Simulation summary

| formula | space group | system | functional | volume per atom [Å^3/atom] | expt. |
|---|---|---|---|---|---|
| magnesium tantalum germanide (MgTaGe) | P4/nmm | - | GGA-PBEsol | 18.3 | - |
| CsRb2TlCl4 | I4/mmm | - | r²SCAN+D3(BJ)-ATM | 36.5 | - |
| Sc2AsTe | P63/mmc | - | TM | 22.4 | - |
| ordered Hg₀.₄Zn₀.₆Se₀.₈Te₀.₂ | R3m | at 8 GPa | r²SCAN | 23.7 | - |
| ordered Mg₀.₂₅Cd₀.₇₅S₀.₅Se₀.₅ | R3m | -1% biaxial strain in the (0001) plane | HSE | 20.7 | - |
| AgAs₂Ga₃Se₂ | P4̄m2 | -1.2% biaxial strain in the (110) plane | HSE | 23.8 | - |
| Sc-Rh-Zn compound ScRhZn₄ | F4̄3m | -1.2% uniaxial strain along [001] | SevenNet-0 (machine-learned potential) | 15.4 | - |
| zinc nickel silicide (Zn₂Ni₃Si) | R3̄m | - | DFT-LDA | 11.6 | - |
| ordered Hf₂.₅Ti₀.₅Sn | I4/mmm | - | PET-OMat-S (machine-learned potential) | 21.2 | - |
| yttrium zirconium nitride (YZr₃N₄) | Pm3̄m | - | LAK | 12.9 | - |
| K2PdS3 | C2/m | - | optPBE-vdW | 24.0 | - |
| BrI₅K₂Th | Cm | - | r²SCAN+D3(BJ) | 47.3 | - |
| TaPt4 | I4/m | - | r²SCAN | 15.6 | - |
| barium strontium tin nitride (BaSr₂SnN) | P4/mmm | - | LAK | 31.3 | - |
| Cr3Si-type Nb₃Rh | - | +1% biaxial strain in the (111) plane | MS1 | 17.0 | unstrained Nb3Rh (Pm-3n): volume 16.73 Å³/atom (diffraction) |
| MgGeN₂ (magnesium germanium nitride) | P3m1 | -1% uniaxial strain along [0001] | PET-MAD-S 1.6 (machine-learned potential) | 11.9 | - |
| MgCdZn2Te3S | Cm | - | optPBE-vdW | 29.8 | - |
| ordered Hg₀.₅Zn₀.₅Se₀.₇₅Te₀.₂₅ | Cm | - | GGA-PBEsol | 26.8 | - |
| Zr-Ag-Zn compound Zr₄AgZn₃ | P4/mmm | - | r²SCAN | 18.8 | - |
| lanthanum tin oxide (LaSnO) | P4/nmm | - | DFT-LDA | 22.1 | - |
| diamond cubic Si | Fd-3m | - | GGA-PBEsol | 20.1 | volume 20.02 Å³/atom (300 K, diffraction) |
| SrSiF₆ (strontium hexafluorosilicate) | Fm3̄m | - | DFT-LDA | 16.5 | - |
| L12 NbRu₃ | - | +1% uniaxial strain along [001] | r²SCAN | 14.5 | - |
| AlB2-type zirconium diboride | P6/mmm | - | r²SCAN | 10.3 | volume 10.18 Å³/atom (diffraction) |
| NiPTe | P3m1 | - | rVV10 | 19.5 | - |
| LaTaO4 | I41/a | +2.4% biaxial strain in the (001) plane | r²SCAN | 14.5 | unstrained LaTaO4 (Cmc21): volume 13.63 Å³/atom (diffraction) |
| ordered Hf₀.₅Zr₂.₅N | C2 | - | HSE12s | 18.0 | - |
| ordered Cd₀.₇₅Zn₀.₂₅Se₀.₇₅Te₀.₂₅ | Cm | -0.75% uniaxial strain along [100] | HSE | 28.9 | - |
| Au3AsSe4 | P-43m | - | r²SCAN | 25.7 | - |
| Ba2WMoO8 | I-4 | - | PET-OMat-S (machine-learned potential) | 17.6 | - |
| barium magnesium cadmium oxide (Ba₃MgCd₂O₆) | C2 | - | MACE-MPA-0+D3(BJ) (machine-learned potential) | 18.9 | - |
| Al₆As₃GaP₄ | R3m | - | r²SCAN+D3(BJ)-ATM | 21.3 | - |